With PW91, we obtain for Al3As4Ga (No. 156) a calculated minimum vertical band gap of 1.085 eV. In experiments on Ga0.25Al0.75As (alloy, F-43m), the smallest direct gap is 2.42 eV (300 K, Schottky barrier photoresponse).

Calculations on CN2NbZr2 (No. 156) with PET-OMAD-S (machine-learned potential) yield a formation energy per atom of -1.5 eV/atom.

With PET-MAD-S 1.6 (machine-learned potential), we obtain for AuInPd2Sn2 (No. 164) a Hill-averaged shear modulus GH of 9.24 GPa, an aggregate Young's modulus Y (VRH) of 26.71 GPa, an elastic stiffness constant C11 of 120.3 GPa, an elastic stiffness constant C12 of 78.34 GPa, an elastic stiffness constant C13 of 62.60 GPa and an elastic stiffness constant C33 of 90.99 GPa.

With DFT-r2SCAN, we obtain for B1 ClTl a νH of 0.363. In experiments on ClTl (CsCl type, Pm-3m), the Poisson's ratio is 0.324 (298 K, Hill average from single-crystal constants, ultrasonic pulse).

With DFT (LDA), we obtain for CHf2In (No. 194) (in the Ti2InC lattice) a DOS within ~0.2 eV of EF of 0.257 states/eV per atom.

With WC, we obtain for galena (PbS) (Fm-3m) (+3% biaxial strain in the (111) plane, other dimensions held) a calculated minimum vertical band gap of 0.473 eV. In experiments on unstrained PbS (rocksalt, Fm-3m), the smallest direct gap is 0.41 eV (300 K, direct).

With RPBE, we obtain for rock-salt LaS (Fm-3m) (+3% biaxial strain in the (001) plane) a DOS within ~0.2 eV of EF of 0.661 states/eV per atom, a ⟨vF⟩ of 6.168 10⁵ m/s, a direction-averaged Drude plasma frequency of 5.286 eV, an intraband plasma energy for polarisation parallel to the basal plane of 5.155 eV, a ħω_p,c of 5.540 eV and an orientationally averaged ρλ figure of merit of 12.14 10⁻¹⁶ Ω m².

With Stillinger-Weber (force field), we obtain for zinc-blende CdTe (F-43m) (-1.5% biaxial strain in the (110) plane) a volume of 34 Å^3/atom. As measured, unstrained CdTe (F-43m) has a volume of 34.01 Å³/atom (diffraction).

Calculations on Al8BaSr (No. 65) with PET-OMAD-S (machine-learned potential) yield a transverse acoustic velocity vT in polycrystalline form of 2.483 km s⁻¹ and an elastic-constant Debye temperature TD of 294.1 K.

Calculations on AgAl (No. 164) with PET-OMAD-S (machine-learned potential) yield a Hill-averaged shear modulus GH of 19.55 GPa, an aggregate Young's modulus Y (VRH) of 55.02 GPa, an elastic stiffness constant C11 of 133.3 GPa, an elastic stiffness constant C12 of 79.41 GPa, an elastic stiffness constant C13 of 77.51 GPa and an elastic stiffness constant C33 of 157.9 GPa.

With DFT-PBEsol, we obtain for fluorite-type Cl2Sr (under uniaxial strain of -1.5% in the [111] direction) a lowest Γ-point phonon frequency excluding acoustic modes (imaginary reported as negative) of 139.8 cm⁻¹, a κl,avg (300 K) of 2.810 W m-1 K-1, a phonon thermal conductivity perpendicular to the c-axis at room temperature of 2.742 W m-1 K-1, a lattice contribution to the c-axis thermal conductivity at room temperature of 2.946 W m-1 K-1 and an average lattice thermal conductivity of the isotopically pure crystal at room temperature of 2.831 W m-1 K-1. Measurements on unstrained Cl2Sr (Fm-3m) find a thermal conductivity of 2.11 W/(m K) (ceramic, 300 K, hot-pressed, impure, corrected for 3 vol% TiO2 opacifier) and a thermal conductivity of 2.3 W/(m K) (300 K).

With HSE06@PBE, we obtain for GeMgN2 (No. 122) a calculated band gap of 3.9 eV. In the lab, GeMgN2 (Pna21) shows a band gap of 4.28 eV (film, optical transmittance).

Calculations on CuGa2LiTe4 (No. 82) with DFT-PBEsol yield a longitudinal wave velocity of the polycrystalline aggregate of 3.518 km s⁻¹, a transverse acoustic velocity vT in polycrystalline form of 1.857 km s⁻¹ and an elastic-constant Debye temperature TD of 203.9 K.

Calculations on rutile F2Mg (at 2 GPa) with DFT-PBE yield a volume of 11 Å^3/atom. When F2Mg (P42/mnm) at ambient pressure is measured, the volume is 10.73 Å³/atom (diffraction).

With GFN1-xTB (tight binding), we obtain for wurtzite BN (+1.6% equibiaxial strain in (11-20), other strain components zero) an electron band mass of 1.38 m_0.

With DFT-PBEsol, we obtain for Ti2AlC MAX phase (P63/mmc) (on the lattice of Ti2GaC) a bulk resistivity at room temperature of 10 μΩ·cm. In the lab, unstrained Ti2AlC (P63/mmc) shows a resistivity of 36 μΩ cm (295 K).